How well do first-principles methods describe Tl4CdI6 (P4/mnc)?

Volume: experiment: 37.12 Å³/atom (diffraction); 37.20 Å³/atom (293 K, diffraction); 37.19 Å³/atom (293 K, diffraction); 37.16 Å³/atom (293 K, diffraction) | calculated: PBE0 39.89 Å³/atom; PBE 40.6 Å³/atom; vdW-DF3-opt2 36.48 Å³/atom; HSE06 40.13 Å³/atom; r2SCANh 38.65 Å³/atom; revTPSS 37.25 Å³/atom; LAK 41.59 Å³/atom; r2SCAN 38.57 Å³/atom; AM05 37.94 Å³/atom; LDA 33.25 Å³/atom; r2SCAN+rVV10 36.55 Å³/atom; optB86b-vdW 36.69 Å³/atom; PBEsol 35.37 Å³/atom; rVV10 37.89 Å³/atom